Relaxed structures from a DFT study of interstitial Ar in Nb2O5 (C2/c)

They can include metastable forms and reference structures, such as a clean host or a free molecule. Learned potentials proposed many of the starting structures, and made any amorphous part.

A periodic cell (ArNb20O50, charge +4), relaxed in r2SCAN with forces of up to 0.44 eV/Å left:
71
Lattice="6.3972 -7.3394 0.0298 -7.8231 -2.4465 5.3619 -4.9713 -7.3394 -5.4214" pbc="T T T"
O -5.212 -6.89 -4.358
Nb -0.849 -13.445 -4.154
Nb -3.564 -11.016 -4.183
Nb -3.372 -5.819 -3.929
O -1.684 -10.154 -3.486
O -1.666 -15.086 -3.434
O -4.231 -9.495 -3.091
O 2.029 -11.939 -2.885
O -0.643 -12.561 -2.6
O -7.117 -10.104 -2.574
O -0.597 -7.652 -2.432
O -3.195 -11.881 -2.137
O -3.186 -6.99 -2.058
O 3.154 -9.473 -2.016
O -6.02 -12.731 -1.466
Nb -1.431 -10.995 -1.467
Nb -4.181 -8.569 -1.508
Nb 2.155 -6.116 -1.468
Nb -4.208 -13.41 -1.424
O 0.363 -10.254 -1.394
Nb -7.726 -8.548 -1.393
O -5.953 -7.823 -1.432
Nb -1.366 -6.109 -1.3
O 0.407 -5.356 -1.34
Nb 2.104 -10.973 -1.225
Nb -10.396 -10.751 -0.878
O -2.382 -14.348 -0.751
O -8.833 -11.858 -0.761
O -2.392 -9.454 -0.776
O 3.961 -7.015 -0.759
O -2.473 -4.624 -0.727
O -4.922 -10.16 -0.388
O 1.479 -7.648 -0.255
O 1.431 -2.703 -0.337
O -4.873 -14.983 -0.243
O -4.95 -5.268 -0.233
O -7.773 -14.423 0.092
O -1.378 -11.968 0.093
O -7.798 -9.567 0.139
O -1.575 -2.37 0.083
O -1.402 -7.084 0.232
O -0.001 -0.612 0.172
O -3.901 -7.89 0.539
O -3.888 -12.634 0.612
O 2.474 -5.268 0.637
O -3.99 -2.871 0.662
O -10.26 -10.079 0.836
Nb -4.872 -11.042 1.194
Nb -4.817 -6.428 1.199
Nb -8.436 -6.126 1.215
O -6.626 -11.867 1.31
O -0.285 -9.318 1.341
Nb -2.047 -8.692 1.29
Nb 1.505 -8.542 1.319
O -6.688 -6.899 1.296
O -0.327 -4.472 1.292
Nb -2.135 -3.794 1.34
Nb -8.331 -11.094 1.424
O -3.118 -10.217 1.939
O -9.444 -7.687 1.982
O -3.272 -5.293 1.964
Ar -6.009 -4.286 2.183
O -5.656 -9.506 2.342
O 0.763 -7.068 2.47
O -2.169 -7.661 2.813
O -8.485 -5.155 2.779
O -4.69 -6.949 3.285
O -4.66 -2.107 3.38
Nb -2.98 -11.096 3.981
Nb -2.802 -6.153 3.955
O -1.047 -10.05 4.103

A periodic cell (ArNb48O120, charge +4), relaxed in r2SCAN:
169
Lattice="-12.7944 0 -0.0595 -3.5454 7.3394 -10.813 -3.5454 -7.3394 -10.813" pbc="T T T"
O -17.475 -0.363 -21.008
O -7.462 0.439 -20.273
O -10.272 -0.389 -19.575
O -12.782 0.304 -19.122
O -15.655 -0.279 -18.769
O -18.166 0.342 -18.273
O -11.842 -2.093 -18.185
Nb -6.385 -1.189 -17.608
Nb -16.341 1.264 -17.615
Nb -12.757 1.29 -17.589
O -14.559 1.974 -17.577
Nb -9.942 -1.171 -17.543
O -8.18 -0.47 -17.535
O -14.603 -2.727 -17.4
O -17.394 -2.111 -16.986
O -17.384 2.789 -16.956
O -10.953 0.373 -16.908
O -7.071 -2.78 -16.463
O -13.419 -0.296 -16.41
O -7.12 2.151 -16.413
O -16.319 0.267 -16.073
O -9.908 2.793 -16.051
O -9.991 -2.218 -16.016
O -14.979 -3.05 -15.95
O -6.095 -0.376 -15.511
O -12.467 2.087 -15.529
O -12.426 -2.717 -15.293
O -15.176 -1.956 -15.114
Nb -17.217 -1.16 -14.956
Nb -6.985 -3.752 -14.925
O -8.876 0.439 -14.86
Nb -10.57 1.345 -14.924
O -15.286 2.889 -14.905
Nb -17.073 3.62 -14.892
Nb -13.521 3.64 -14.921
O -8.778 -4.519 -14.829
Nb -7.132 1.264 -14.83
Nb -10.478 -3.732 -14.728
Nb -13.324 -0.878 -14.685
O -5.229 -2.844 -14.252
O -11.587 -0.281 -14.159
O -5.293 2.048 -14.188
O -11.714 4.538 -14.244
O -14.165 -4.573 -13.792
O -7.798 -2.197 -13.817
O -14.221 5.178 -13.763
O -14.349 0.35 -13.713
O -7.845 2.731 -13.693
O -17.035 -5.22 -13.418
O -17.025 -0.317 -13.376
O -10.635 2.22 -13.335
O -17.082 4.565 -13.339
O -10.567 -2.715 -13.228
O -13.21 2.803 -12.859
O -6.74 -4.543 -12.844
O -13.142 -2.022 -12.822
O -6.761 0.317 -12.83
O -6.817 5.221 -12.804
O -15.943 -2.909 -12.277
Nb -7.779 -1.286 -12.254
Nb -11.371 -6.079 -12.202
Nb -7.787 -6.062 -12.207
O -9.588 -5.352 -12.211
Nb -4.918 -3.689 -12.181
Nb -14.152 -3.617 -12.231
O -16.024 2.004 -12.193
Nb -11.416 3.736 -12.183
Nb -14.218 6.194 -12.247
Nb -11.321 -1.17 -12.086
O -9.522 -0.468 -12.104
Nb -5.043 1.252 -12.142
Nb -14.261 1.374 -12.077
Nb -7.851 3.718 -12.118
O -9.616 4.442 -12.119
Nb -5.006 6.128 -12.139
O -12.442 5.274 -11.557
O -12.376 -4.513 -11.548
O -5.955 -2.123 -11.53
O -12.394 0.376 -11.51
O -6.026 2.778 -11.478
O -14.912 -5.161 -11.077
O -8.494 -2.805 -11.079
O -14.914 -0.302 -11.066
O -14.957 4.603 -11.094
O -8.503 2.106 -10.992
O -8.543 7.081 -11.021
O -11.414 -7.043 -10.666
O -11.446 2.739 -10.658
O -4.94 -4.645 -10.633
O -11.341 -2.142 -10.562
O -4.979 0.244 -10.618
O -5.02 5.16 -10.582
O -13.862 -2.826 -10.177
O -7.464 -0.511 -10.209
O -13.95 2.069 -10.158
O -7.485 -5.277 -10.136
O -7.546 4.532 -10.114
Nb -8.404 0.945 -9.574
Nb -5.699 -6.174 -9.453
Nb -14.938 -6.14 -9.542
O -10.295 -4.468 -9.486
Nb -12.083 -3.756 -9.483
Nb -8.518 -3.738 -9.51
O -3.854 -2.074 -9.453
Nb -5.593 -1.362 -9.515
Nb -14.861 -1.289 -9.535
O -10.295 0.494 -9.468
Nb -12.094 1.135 -9.512
O -3.961 2.904 -9.463
Nb -14.984 3.675 -9.542
O -10.346 5.449 -9.497
Nb -12.154 6.099 -9.503
Nb -8.537 6.142 -9.482
Nb -5.736 3.645 -9.443
O -13.123 -5.281 -8.842
O -6.694 -2.844 -8.838
O -13.12 -0.381 -8.844
O -6.861 2.099 -8.815
O -13.149 4.517 -8.847
Ar -9.639 3.106 -8.587
O -9.216 -2.145 -8.374
O -2.852 -4.632 -8.299
O -2.874 0.235 -8.319
O -2.894 5.195 -8.35
O -5.748 -0.301 -7.994
O -12.105 2.195 -7.999
O -5.692 -5.181 -7.925
O -12.09 -2.78 -7.938
O -5.755 4.59 -7.886
O -14.598 -2.124 -7.48
O -8.3 0.432 -7.495
O -14.689 2.788 -7.478
O -8.21 -4.522 -7.439
Nb -2.821 -3.652 -6.766
Nb -6.39 -3.572 -6.829
O -4.616 -2.889 -6.782
Nb -12.807 -1.249 -6.785
Nb -9.27 -1.198 -6.818
O -11.039 -0.461 -6.826
Nb -6.417 1.196 -6.835
O -4.663 1.955 -6.805
Nb -12.999 3.596 -6.843
Nb -2.895 1.145 -6.749
O -7.437 -2.063 -6.164
O -13.895 0.25 -6.169
Nb -9.034 3.934 -6.185
O -7.449 2.838 -6.095
O -9.963 -2.728 -5.658
O -9.97 2.218 -5.702
O -3.634 -0.337 -5.609
O -12.955 2.489 -5.401
O -6.433 0.274 -5.278
O -12.79 -2.184 -5.22
O -8.935 -0.331 -4.785
O -2.541 -2.836 -4.7
O -2.542 1.987 -4.721
O -5.377 -2.018 -4.057
Nb -7.152 -1.27 -4.085
O -11.694 0.446 -4.126
Nb -13.527 1.065 -4.097
Nb -9.941 1.199 -4.126
Nb -3.592 -1.316 -4.05
O -8.1 2.12 -3.451
O -1.769 -0.443 -3.383
O -4.26 0.247 -2.897
O -7.13 -0.281 -2.558
O -9.648 0.392 -2.109
O -12.476 -0.47 -1.425
O -2.474 0.336 -0.69

A periodic cell (ArNb20O50, charge -1, atomic moments summing to 0.9 μB), relaxed in r2SCAN with forces of up to 0.16 eV/Å left:
71
Lattice="6.3972 -7.3394 0.0298 -7.8231 -2.4465 5.3619 -4.9713 -7.3394 -5.4214" pbc="T T T"
Nb -0.752 -13.567 -4.098
Nb -3.51 -11.029 -4.068
O -5.322 -6.822 -4.061
Ar 1.025 -11.015 -4.045
Nb -3.506 -6.166 -4.032
O -1.751 -15.092 -3.423
O -1.722 -10.144 -3.413
O -4.267 -9.477 -2.974
O -0.766 -12.547 -2.567
O -4 -4.877 -2.557
O -7.091 -10.065 -2.476
O -0.691 -7.613 -2.475
O 3.182 -9.462 -2.05
O -3.249 -11.853 -2.027
O -3.12 -7.064 -2.012
Nb -4.268 -13.399 -1.391
O -6.086 -12.732 -1.371
Nb -1.402 -10.984 -1.384
O 0.409 -10.3 -1.386
Nb -7.836 -8.468 -1.416
Nb -4.246 -8.52 -1.414
O -6.027 -7.777 -1.383
O 0.375 -5.346 -1.357
Nb 2.156 -6.066 -1.313
Nb -1.408 -6.05 -1.335
Nb 2.219 -10.956 -1.203
O -2.459 -14.246 -0.757
O -8.841 -11.886 -0.728
O -2.383 -9.407 -0.741
O 3.848 -7.158 -0.666
O -2.366 -4.523 -0.581
O -4.813 -10.073 -0.296
O -4.93 -14.957 -0.179
O -8.079 -14.738 -0.233
O 1.366 -7.654 -0.214
O -4.991 -5.152 -0.158
O 1.441 -2.764 -0.216
O -7.999 -9.343 0.15
O -1.419 -11.94 0.173
O -1.357 -7.051 0.183
O -1.378 -2.199 0.229
O -10.386 -10.178 0.638
O -3.928 -7.712 0.632
O -3.968 -12.597 0.657
O 2.391 -5.301 0.717
O -3.903 -2.811 0.705
O -6.721 -11.128 1.197
O -6.793 -6.912 1.249
Nb -8.605 -10.937 1.306
Nb -4.854 -10.941 1.316
O -0.343 -9.401 1.334
Nb -2.101 -8.618 1.265
Nb 1.401 -8.604 1.341
Nb -8.569 -6.151 1.273
Nb -5.019 -6.226 1.305
O -0.323 -4.457 1.415
Nb -2.087 -3.725 1.413
O -3.099 -10.14 2.008
O -9.496 -7.725 1.951
O -3.186 -5.261 1.988
O -5.553 -9.4 2.482
O 0.699 -7.086 2.507
O -5.712 -4.625 2.459
O -2.109 -7.592 2.765
O -8.528 -5.202 2.841
O -4.739 -6.942 3.285
O -4.666 -2.094 3.347
Nb -2.914 -6.089 3.912
Nb -5.673 -3.644 3.983
Nb -2.833 -11.039 4.056
O -1.068 -10.271 4.06

A periodic cell (ArNb20O50, charge +3, atomic moments summing to 0.9 μB), relaxed in r2SCAN with forces of up to 0.75 eV/Å left:
71
Lattice="6.3972 -7.3394 0.0298 -7.8231 -2.4465 5.3619 -4.9713 -7.3394 -5.4214" pbc="T T T"
Nb -3.483 -6.118 -4.15
Nb -3.498 -11.083 -4.125
O -5.253 -6.866 -4.096
Nb -0.66 -13.532 -4.035
O -1.719 -15.084 -3.458
O -1.701 -10.133 -3.447
O 2.264 -11.841 -2.956
O -4.21 -9.49 -3.039
O -7.115 -10.098 -2.629
O -0.712 -12.512 -2.535
O -0.661 -7.569 -2.543
O -3.191 -11.842 -2.088
O 3.222 -9.209 -2.092
O -3.194 -6.951 -2.094
Nb -4.162 -13.438 -1.51
Nb 2.302 -10.711 -1.517
Nb -4.182 -8.535 -1.505
O -6.012 -7.871 -1.511
O -5.915 -12.621 -1.367
Nb -1.391 -10.911 -1.421
O 0.416 -10.263 -1.411
Nb -7.791 -8.54 -1.441
Nb -1.421 -6.056 -1.407
Nb 2.112 -6.291 -1.188
O 0.396 -5.414 -1.144
O -2.431 -14.3 -0.787
O -8.77 -11.887 -0.77
O -2.497 -4.503 -0.786
O -2.421 -9.381 -0.745
O 4.02 -6.945 -0.67
Ar -5.216 -5.488 -0.617
O -4.92 -14.933 -0.301
O -4.947 -10.022 -0.336
O 1.471 -7.813 -0.266
O 1.477 -2.775 -0.271
O -1.377 -11.935 0.122
O -7.774 -9.502 0.103
O -1.46 -7.02 0.145
O -1.421 -2.167 0.105
O -7.693 -14.375 0.26
O -3.947 -12.518 0.645
O -10.286 -10.136 0.569
O -3.974 -2.917 0.583
O -3.952 -7.682 0.672
O 2.508 -5.297 0.694
O -6.659 -6.982 0.897
Nb -8.704 -6.009 1.206
Nb -2.084 -3.695 1.247
O -6.693 -11.694 1.312
Nb -8.516 -11.017 1.288
Nb -4.968 -10.865 1.252
O -0.326 -9.365 1.314
Nb -2.069 -8.551 1.318
O -0.326 -4.439 1.324
Nb 1.465 -8.73 1.399
Nb -4.736 -6.384 1.838
O -9.496 -7.665 1.898
O -3.12 -10.059 1.955
O -3.147 -5.306 1.967
O -6.871 -6.905 2.253
O -5.641 -9.348 2.428
O 0.726 -7.064 2.376
O -5.653 -4.655 2.375
O -8.573 -5.064 2.776
O -2.08 -7.567 2.872
O -4.624 -2.127 3.296
O -4.535 -7.037 3.559
Nb -2.713 -10.873 4.005
O -0.94 -10.207 4.032
Nb -5.598 -3.718 3.988
Nb -2.646 -6.072 4.165

A periodic cell (ArNb20O50, charge +2), relaxed in r2SCAN with forces of up to 0.41 eV/Å left:
71
Lattice="6.3972 -7.3394 0.0298 -7.8231 -2.4465 5.3619 -4.9713 -7.3394 -5.4214" pbc="T T T"
O 1.074 -14.193 -4.328
Nb -0.654 -13.334 -4.141
Nb -3.655 -11.141 -4.068
Nb -3.546 -6.192 -4.026
Nb -0.86 -8.87 -3.887
O -1.828 -10.325 -3.296
O 2.099 -12.027 -2.847
O -4.29 -9.643 -2.85
O -0.769 -12.538 -2.499
O -7.085 -10.061 -2.449
O -0.809 -7.758 -2.438
O -5.915 -7.506 -2.287
O -3.27 -11.957 -1.984
O -3.268 -7.05 -1.977
O 3.139 -9.464 -1.936
Nb -7.869 -8.303 -1.878
Nb -4.279 -13.488 -1.359
O -6.046 -12.703 -1.363
Nb -1.475 -11.064 -1.256
Nb 2.107 -11.008 -1.318
O 0.301 -10.314 -1.342
Nb -4.26 -8.625 -1.337
Nb -1.483 -6.135 -1.291
Nb 2.108 -6.07 -1.342
O 0.301 -5.402 -1.319
O -6.134 -7.768 -0.845
O -2.394 -14.361 -0.736
O -8.785 -11.778 -0.657
O -2.515 -9.476 -0.696
O 3.917 -6.949 -0.677
O -2.5 -4.571 -0.635
O 1.341 -7.665 -0.252
O -4.906 -15.012 -0.185
O -4.987 -10.138 -0.152
O -5.022 -5.185 -0.166
O 1.46 -2.721 -0.108
O -7.839 -14.259 0.211
O -1.465 -7.103 0.249
O -1.464 -2.146 0.248
O -1.451 -12.001 0.289
Ar -7.561 -9.198 0.591
O -3.967 -12.668 0.714
O -10.264 -10.172 0.705
O -3.977 -7.732 0.733
O 2.415 -5.29 0.699
O -4 -2.822 0.707
O -0.463 -9.405 1.3
Nb 1.259 -8.637 1.269
O -0.461 -4.499 1.326
O -6.806 -11.792 1.379
Nb -4.993 -11.133 1.388
Nb -2.243 -8.612 1.412
Nb -8.598 -6.157 1.431
Nb -4.998 -6.159 1.372
Nb -2.198 -3.67 1.351
O -6.778 -6.821 1.512
O 3.16 -7.645 1.837
O -3.197 -10.203 2.049
O -9.577 -7.743 2.024
O -3.192 -5.238 2.049
O -5.675 -9.538 2.513
O 0.672 -7.125 2.508
O -5.647 -4.59 2.564
O -2.152 -7.635 2.947
O -8.581 -5.2 2.961
O -4.664 -6.96 3.42
O -4.611 -2.04 3.361
O -1.06 -10.272 4.039
Nb -2.868 -6.003 3.999
Nb -2.868 -10.942 4.095
Nb -5.661 -3.598 4.076

A periodic cell (ArNb20O50, charge +4), relaxed in HSE06 with forces of up to 0.37 eV/Å left:
71
Lattice="6.3972 -7.3394 0.0298 -7.8231 -2.4465 5.3619 -4.9713 -7.3394 -5.4214" pbc="T T T"
Nb -0.618 -13.242 -4.153
O 1.089 -14.041 -4.061
Nb -3.576 -11.021 -4.055
Nb -3.503 -6.079 -4.001
Nb -0.858 -8.726 -3.891
O -1.687 -14.959 -3.464
O -1.759 -10.206 -3.311
O 2.15 -11.932 -2.798
O -4.236 -9.519 -2.82
O -0.76 -12.52 -2.518
O -7.326 -10.165 -2.48
O -0.804 -7.746 -2.411
O -3.266 -11.871 -2.028
O -3.27 -7.007 -1.991
O 3.129 -9.42 -1.926
Nb -7.947 -8.209 -1.771
Nb -4.249 -13.411 -1.358
O -6.013 -12.806 -1.425
O 0.273 -10.304 -1.363
O -6.125 -7.942 -1.421
O 0.324 -5.458 -1.365
Nb -1.501 -11.045 -1.302
Nb 2.035 -10.922 -1.328
Nb -4.29 -8.524 -1.34
Nb -1.445 -6.17 -1.34
Nb 2.132 -6.028 -1.285
O -7.396 -10.658 -1.187
O -8.525 -11.555 -0.89
O -2.408 -14.268 -0.692
O -2.493 -9.436 -0.661
O -2.449 -4.532 -0.655
O 3.954 -6.908 -0.61
O -4.887 -14.933 -0.122
O -4.944 -10.033 -0.079
O 1.422 -7.575 -0.112
O -4.93 -5.091 -0.116
O 1.695 -2.612 -0.071
O -7.895 -14.2 0.14
O -1.517 -11.902 0.234
O -1.494 -7.031 0.196
O -1.508 -2.08 0.258
O -3.976 -12.557 0.719
O -10.176 -10.063 0.675
O -3.998 -7.649 0.714
O 2.404 -5.181 0.722
O -3.984 -2.75 0.691
Ar -7.446 -8.923 0.817
Nb -2.213 -3.796 1.079
Nb -2.266 -8.69 1.246
O -6.825 -11.616 1.35
O -0.448 -9.257 1.301
Nb 1.304 -8.594 1.324
O -0.411 -4.273 1.288
Nb -5.006 -11.05 1.391
O -6.779 -6.561 1.414
Nb -4.995 -6.078 1.378
Nb -8.639 -6.033 1.441
O -3.173 -10.132 2.045
O -3.099 -5.233 2.023
O -9.58 -7.631 2.056
O -5.6 -9.516 2.64
O 0.779 -7.073 2.578
O -5.591 -4.508 2.612
O -2.131 -7.702 2.866
O -8.606 -5.122 2.941
O -4.662 -6.929 3.389
O -4.675 -1.978 3.406
Nb -2.757 -6.26 3.813
Nb -2.941 -10.919 4.126
O -1.12 -10.282 4.095
Nb -5.741 -3.498 4.058

A periodic cell (ArNb20O50, charge +3, net moment 1 μB), relaxed in HSE06 with forces of up to 0.35 eV/Å left:
71
Lattice="6.3972 -7.3394 0.0298 -7.8231 -2.4465 5.3619 -4.9713 -7.3394 -5.4214" pbc="T T T"
Nb -0.657 -13.291 -4.102
O -5.327 -6.746 -4.073
Nb -3.637 -11.056 -4.034
Nb -0.847 -8.85 -3.982
Nb -3.532 -6.123 -3.995
O -1.752 -14.905 -3.445
O -1.793 -10.249 -3.313
O 2.127 -11.951 -2.811
O -6.983 -9.826 -2.837
O -4.256 -9.548 -2.768
O -0.765 -12.516 -2.503
O -0.808 -7.765 -2.477
O -3.282 -11.903 -1.973
O -3.277 -7.014 -2.009
O 3.114 -9.433 -1.949
Nb -7.882 -8.198 -1.724
O -7.118 -10.23 -1.615
O -6.064 -12.772 -1.353
Nb 2.016 -10.913 -1.359
O 0.251 -10.307 -1.37
O -6.079 -7.834 -1.374
Nb -1.374 -6.267 -1.428
O 0.346 -5.46 -1.366
Nb -4.287 -13.436 -1.329
Nb -1.543 -11.013 -1.262
Nb -4.249 -8.52 -1.308
Nb 2.163 -6.029 -1.28
O -2.446 -4.577 -0.757
O -2.418 -14.272 -0.682
O -8.832 -11.817 -0.609
O -2.499 -9.434 -0.645
O 3.952 -6.928 -0.609
O -4.897 -14.946 -0.108
O -4.949 -10.025 -0.051
O 1.418 -7.584 -0.095
O -4.927 -5.077 -0.101
O 1.454 -2.651 -0.027
O -1.48 -2.156 0.14
O -7.854 -14.273 0.155
O -1.503 -11.912 0.247
O -1.498 -7.041 0.168
O -3.973 -12.562 0.731
O -10.223 -10.087 0.706
O -3.999 -7.624 0.723
O 2.408 -5.179 0.724
O -3.966 -2.764 0.665
Ar -7.467 -9.002 0.76
Nb -2.217 -3.888 0.943
Nb 1.345 -8.604 1.342
O -0.452 -4.376 1.326
O -6.808 -11.657 1.354
Nb -4.974 -11.044 1.418
O -0.42 -9.217 1.354
Nb -2.232 -8.562 1.376
O -6.775 -6.606 1.402
Nb -8.635 -6.063 1.424
Nb -4.999 -6.077 1.385
O -9.57 -7.659 2.041
O -3.169 -10.104 2.069
O -3.141 -5.132 2.067
O -5.618 -9.515 2.637
O 0.733 -7.095 2.619
O -5.61 -4.539 2.648
O -2.204 -7.56 2.863
O -8.597 -5.113 2.898
O -4.669 -6.933 3.404
O -4.556 -2.049 3.408
Nb -2.872 -6.026 3.994
Nb -2.869 -10.891 4.091
O -1.058 -10.283 4.126
Nb -5.658 -3.549 4.114

A periodic cell (ArNb20O50, charge +2), relaxed in HSE06 with forces of up to 0.17 eV/Å left:
71
Lattice="6.3972 -7.3394 0.0298 -7.8231 -2.4465 5.3619 -4.9713 -7.3394 -5.4214" pbc="T T T"
Nb -0.712 -13.511 -4.102
Nb -3.505 -11.074 -4.148
Nb -3.582 -5.989 -3.947
O -5.344 -6.714 -3.817
O -1.703 -10.133 -3.46
O -1.692 -15.041 -3.396
O -4.203 -9.539 -2.984
O 2.229 -11.872 -2.827
O -0.779 -12.477 -2.654
O -7.153 -10.099 -2.638
O -0.648 -7.661 -2.53
O -3.248 -11.917 -2.092
O -3.193 -7.037 -2.045
O 3.219 -9.44 -1.946
Nb -4.174 -8.606 -1.477
Nb -4.227 -13.423 -1.375
O -6.05 -12.829 -1.441
Nb -1.433 -11.03 -1.418
Nb -7.777 -8.583 -1.374
O -5.984 -7.984 -1.352
Nb -1.405 -6.112 -1.369
Nb 2.193 -6.098 -1.404
O 0.404 -5.488 -1.377
Nb 2.18 -10.943 -1.253
O 0.393 -10.393 -1.337
O -2.414 -9.492 -0.767
O -2.408 -14.404 -0.714
O -8.895 -11.877 -0.746
O 3.984 -7.037 -0.713
O -2.406 -4.59 -0.707
O -4.888 -10.163 -0.254
O 1.435 -2.723 -0.256
O 1.521 -7.611 -0.152
O -4.835 -5.301 -0.239
O -4.922 -14.93 -0.118
O -7.86 -14.445 -0.003
O -1.451 -12.02 0.056
O -7.801 -9.59 0.104
O -1.46 -7.096 0.115
O -1.452 -2.268 0.09
O -3.896 -12.618 0.633
O -3.898 -7.872 0.557
O 2.456 -5.229 0.627
O -3.935 -2.811 0.65
O -10.257 -10.079 0.771
O -0.27 -9.202 1.244
Nb -4.814 -6.414 1.169
O -6.642 -11.758 1.347
Nb -4.846 -11.052 1.27
Nb -2.055 -8.659 1.297
Nb 1.526 -8.535 1.349
O -6.691 -6.817 1.265
Nb -8.514 -6.225 1.264
O -0.319 -4.376 1.301
Nb -2.123 -3.756 1.305
Nb -8.387 -11.104 1.371
O -3.114 -10.177 1.938
O -3.24 -5.264 1.941
O -9.516 -7.713 1.98
Ar -5.935 -4.296 2.031
O -5.595 -9.525 2.479
O 0.775 -7.116 2.586
O -2.196 -7.615 2.738
O -8.537 -5.198 2.737
O -4.695 -6.955 3.249
O -4.678 -2.163 3.432
O -0.96 -10.24 3.551
Nb -2.864 -11.049 4.011
Nb -2.881 -6.086 3.96
Nb -5.613 -3.429 4.509
O -7.549 -2.697 4.919

A periodic cell (ArNb20O50, charge +1, net moment 1 μB), relaxed in HSE06 with forces of up to 0.13 eV/Å left:
71
Lattice="6.3972 -7.3394 0.0298 -7.8231 -2.4465 5.3619 -4.9713 -7.3394 -5.4214" pbc="T T T"
Nb -0.765 -13.587 -4.05
Nb -3.489 -11.013 -4.05
O -5.314 -6.761 -4.013
Nb -3.505 -6.171 -4.018
O -1.722 -15.072 -3.408
O -1.724 -10.098 -3.381
O -4.217 -9.504 -2.875
O -0.828 -12.581 -2.566
O 2.351 -12.075 -2.626
O -7.124 -10.053 -2.581
O -0.745 -7.576 -2.53
O -3.258 -11.899 -2.016
O 3.172 -9.45 -1.992
O -3.187 -7.027 -2.007
Nb -4.219 -13.431 -1.362
O -6.065 -12.827 -1.397
Nb -1.431 -10.999 -1.372
O 0.386 -10.393 -1.41
Nb -7.843 -8.518 -1.397
Nb -4.244 -8.513 -1.388
O -6.045 -7.889 -1.385
Nb -1.427 -6.037 -1.336
Nb 2.165 -6.047 -1.307
O 0.374 -5.422 -1.334
Nb 2.2 -10.956 -1.243
O -2.456 -14.317 -0.715
O -8.803 -11.952 -0.738
O -2.409 -9.45 -0.734
O 3.895 -7.099 -0.668
O -2.392 -4.534 -0.609
O -4.859 -10.031 -0.187
O -4.91 -14.954 -0.103
O 1.439 -7.596 -0.104
O -4.931 -5.14 -0.104
O 1.485 -2.722 -0.131
O -1.468 -11.95 0.129
O -7.924 -9.457 0.093
O -1.412 -7.07 0.103
O -1.411 -2.168 0.15
O -10.342 -10.137 0.648
O -3.949 -7.674 0.633
O -3.98 -12.565 0.674
O 2.491 -5.212 0.712
O -3.926 -2.78 0.681
Ar -7.063 -13.588 1.108
Nb -2.131 -8.609 1.247
Nb -8.591 -10.947 1.342
Nb -4.868 -10.943 1.343
O -0.347 -9.288 1.303
O -6.798 -6.807 1.262
Nb -5.021 -6.211 1.313
Nb -8.595 -6.148 1.287
Nb -2.078 -3.654 1.33
O -6.71 -11.252 1.36
Nb 1.409 -8.611 1.354
O -0.323 -4.334 1.376
O -3.124 -10.108 2.018
O -9.51 -7.69 1.967
O -3.138 -5.238 2.013
O -5.657 -4.637 2.534
O -5.569 -9.419 2.562
O 0.761 -7.104 2.59
O -2.12 -7.56 2.662
O -8.567 -5.169 2.79
O -4.692 -6.961 3.289
O -4.659 -2.13 3.358
Nb -2.881 -5.999 3.795
Nb -2.84 -11.013 4.013
O -1.058 -10.345 4.043
Nb -5.665 -3.647 4.004
O -2.955 -7.618 5.01

A periodic cell (ArNb20O50), relaxed in HSE06 with forces of up to 0.18 eV/Å left:
71
Lattice="6.3972 -7.3394 0.0298 -7.8231 -2.4465 5.3619 -4.9713 -7.3394 -5.4214" pbc="T T T"
O 1.065 -14.056 -4.066
Nb -0.781 -13.567 -4.047
Nb -3.533 -11.045 -4.026
Nb -3.487 -6.2 -4.009
O -1.71 -15.068 -3.382
O -1.708 -10.129 -3.39
O -4.219 -9.522 -2.866
O 2.347 -12.089 -2.655
O -0.798 -12.568 -2.564
O -7.132 -10.074 -2.574
O -0.76 -7.596 -2.525
O -3.261 -11.899 -1.978
O 3.218 -9.499 -2.015
O -3.199 -7.041 -2.015
Nb -4.262 -13.432 -1.369
O -6.099 -12.898 -1.437
Nb -1.421 -10.994 -1.371
O 0.398 -10.39 -1.424
Nb -7.843 -8.534 -1.384
Nb -4.223 -8.51 -1.384
O -6.033 -7.903 -1.397
Nb 2.213 -10.98 -1.26
Nb -1.288 -6.029 -1.327
O 0.493 -5.467 -1.287
Nb 2.408 -5.993 -1.21
O -2.452 -14.333 -0.732
O -8.799 -11.938 -0.741
O -2.402 -9.451 -0.727
O 3.9 -7.311 -0.569
O -2.36 -4.568 -0.637
O -4.86 -10.031 -0.152
O -4.922 -5.119 -0.155
O -4.861 -14.972 -0.094
O 1.455 -7.63 -0.116
O 1.528 -2.799 -0.146
O -1.454 -11.949 0.124
O -7.913 -9.477 0.111
O -1.399 -7.073 0.119
O -1.336 -2.275 0.161
O -3.945 -7.674 0.624
O -3.977 -12.571 0.673
O -10.338 -10.163 0.67
O -3.896 -2.787 0.666
O 2.289 -5.343 0.903
Ar -7.003 -13.626 1.007
O -6.822 -6.827 1.174
Nb -8.576 -10.984 1.346
O -0.34 -9.279 1.314
Nb -2.114 -8.61 1.256
Nb 1.434 -8.605 1.342
Nb -8.618 -6.157 1.259
Nb -5.061 -6.216 1.253
O -6.693 -11.267 1.427
Nb -4.849 -10.924 1.386
O -0.355 -4.379 1.417
Nb -2.118 -3.719 1.362
O -3.063 -10.144 2.004
O -9.491 -7.716 1.986
O -3.161 -5.268 2.03
O -5.678 -4.593 2.473
O 0.758 -7.125 2.596
O -5.422 -9.402 2.654
O -2.169 -7.634 2.743
O -8.526 -5.228 2.781
O -4.792 -6.857 3.13
O -4.644 -2.148 3.378
Nb -2.964 -6.094 3.842
Nb -5.648 -3.682 3.991
O -7.431 -3.04 4.049
Nb -2.807 -11.097 4.054
O -3.603 -7.514 4.979
